Calculated properties

crystal & space group & case & experiment & theory & result \\
\hline
WNb$_{5}$ & C2/m, No. 12 & - & - & SG4 & density of states within about 0.2 eV of the Fermi energy 1.177 states/eV per atom \\
ScAgGa & P$\bar{6}$m2, No. 187 & - & - & HSE06 & density of states within about 0.2 eV of the Fermi energy 0.469 states/eV per atom; mean Fermi speed 5.734 10⁵ m/s; isotropic shear modulus μ (Hill approximation) 52.45 GPa; Hill-averaged Young's modulus 131.6 GPa; elastic modulus C$_{11}$ 190.5 GPa; elastic modulus C$_{12}$ 68.42 GPa \\
Pt$_{5}$InGa & P4/mmm, No. 123 & - & - & PBEsol & density of states within about 0.2 eV of the Fermi energy 0.709 states/eV per atom; isotropic shear modulus μ (Hill approximation) 64.08 GPa; Hill-averaged Young's modulus 174.3 GPa; elastic modulus C$_{11}$ 274.4 GPa; elastic modulus C$_{12}$ 189.5 GPa; elastic modulus C$_{13}$ 175.7 GPa \\
YFeAl2 & Cmcm & - & - & PBEsol & density of states within about 0.2 eV of the Fermi energy 0.981 states/eV per atom; spin polarization P close to the Fermi level -22.12 %; isotropic shear modulus μ (Hill approximation) 40.31 GPa; Hill-averaged Young's modulus 104.9 GPa; largest on-site spin moment 0.847 μB; polycrystalline Poisson's ratio ν (Hill average) 0.301 \\
CrFeCoPb & F$\bar{4}$3m, No. 216 & - & - & HISS & density of states within about 0.2 eV of the Fermi energy 0.973 states/eV per atom; spin polarization P close to the Fermi level -71.93 %; largest on-site spin moment 4.200 μB \\
HfZr$_{4}$Cu & P4/mmm, No. 123 & - & - & HSE06 & density of states within about 0.2 eV of the Fermi energy 0.897 states/eV per atom; isotropic shear modulus μ (Hill approximation) 49.22 GPa; Hill-averaged Young's modulus 127.0 GPa; elastic modulus C$_{11}$ 170.9 GPa; elastic modulus C$_{12}$ 53.07 GPa; elastic modulus C$_{13}$ 79.24 GPa \\
AuAg$_{4}$ & I4/m, No. 87 & at 10 GPa & - & r2SCAN & density of states within about 0.2 eV of the Fermi energy 0.240 states/eV per atom \\
SrCaCd & P4/nmm, No. 129 & - & - & r²SCAN+D3(BJ) & density of states within about 0.2 eV of the Fermi energy 0.980 states/eV per atom \\
SrRuRhP2 & I-4m2 & - & - & LDA+SOC & density of states within about 0.2 eV of the Fermi energy 0.357 states/eV per atom \\
Mg$_{6}$AgZn & I4/mmm, No. 139 & - & - & HSE06 & density of states within about 0.2 eV of the Fermi energy 0.283 states/eV per atom \\
CdNi2AuN & P4/mmm & - & - & r²SCAN+rVV10 & density of states within about 0.2 eV of the Fermi energy 0.692 states/eV per atom \\
Sc$_{2}$S & P$\bar{3}$m1, No. 164 & +3.6% uniaxial strain along [1-100], other dimensions held & - & WC & density of states within about 0.2 eV of the Fermi energy 1.102 states/eV per atom; mean Fermi speed 2.140 10⁵ m/s; energy difference ΔE with respect to the unstrained lattice 12.08 meV atom⁻¹; σ$_{uniaxial}$ (tensile > 0) 4.901 GPa \\
Pd$_{2}$Tl$_{3}$ & P$\bar{3}$m1, No. 164 & -0.8% biaxial strain in the (10-10) plane & - & TM & density of states within about 0.2 eV of the Fermi energy 0.292 states/eV per atom; energy difference ΔE with respect to the unstrained lattice 1.163 meV atom⁻¹; mean in-plane stress (negative in compression) -1.032 GPa \\
SrRuO3 & I4/mcm & -0.5% biaxial strain in the (110) plane & unstrained SrRuO3 (Pnma): ordered moment 1.4 μB (for Ru, neutron powder diffraction) & PBEsol & density of states within about 0.2 eV of the Fermi energy 0.534 states/eV per atom; spin polarization P close to the Fermi level -16.54 %; largest on-site spin moment 0.935 μB; energy difference ΔE with respect to the unstrained lattice 0.794 meV atom⁻¹; mean in-plane stress (negative in compression) -1.880 GPa \\
AlB$_{3}$P$_{2}$Sb$_{2}$ & Cmm2, No. 35 & - & - & PBEsol & density of states within about 0.2 eV of the Fermi energy 0.051 states/eV per atom \\
Sc$_{2}$IrCu & Fm$\bar{3}$m, No. 225 & - & - & SCAN+rVV10 & density of states within about 0.2 eV of the Fermi energy 0.536 states/eV per atom; mean Fermi speed 5.293 10⁵ m/s \\
Mn$_{2}$Ge & P6$_{3}$/mmc, No. 194 & +3% shear strain between [0001] and [11-20] & - & LDA & density of states within about 0.2 eV of the Fermi energy 1.115 states/eV per atom; spin polarization P close to the Fermi level -23.72 %; largest on-site spin moment 2.384 μB \\
Pt2S3Te & P3m1 & +3% biaxial strain in the (0001) plane, other dimensions held & - & LDA & density of states within about 0.2 eV of the Fermi energy 0.203 states/eV per atom \\
Ti$_{5}$Cu$_{3}$ & Im$\bar{3}$m, No. 229 & - & - & TM & density of states within about 0.2 eV of the Fermi energy 1.747 states/eV per atom \\
TiMoCo$_{2}$ & Cmmm, No. 65 & - & - & r2SCAN & density of states within about 0.2 eV of the Fermi energy 0.995 states/eV per atom; mean Fermi speed 3.567 10⁵ m/s; orientationally averaged unscreened plasma frequency 5.609 eV; (ρλ)_avg over directions 6.444 10⁻¹⁶ Ω m² \\
YZrPb & P4/nmm & - & - & WC & density of states within about 0.2 eV of the Fermi energy 0.813 states/eV per atom \\
Ti$_{3}$Nb$_{2}$Au & P4/mmm, No. 123 & - & - & r2SCAN & density of states within about 0.2 eV of the Fermi energy 1.347 states/eV per atom; orientationally averaged unscreened plasma frequency 4.861 eV; ω$_{p}$ (basal plane) 5.484 eV; intraband plasma energy for polarisation parallel to the c axis 3.278 eV; (ρλ)_avg over directions 7.267 10⁻¹⁶ Ω m²; basal-plane resistivity scaling figure of merit (ρ$_{0λ}$) 5.748 10⁻¹⁶ Ω m² \\
Ga2SbBi & I-42d & - & - & revTPSS & density of states within about 0.2 eV of the Fermi energy 0.035 states/eV per atom \\
HfV$_{2}$S$_{2}$Se$_{4}$ & P3m1, No. 156 & - & - & rVV10 & density of states within about 0.2 eV of the Fermi energy 0.454 states/eV per atom; spin polarization P close to the Fermi level 77.95 %; isotropic shear modulus μ (Hill approximation) 21.65 GPa; Hill-averaged Young's modulus 55.01 GPa; elastic modulus C$_{11}$ 103.9 GPa; elastic modulus C$_{12}$ 35.08 GPa \\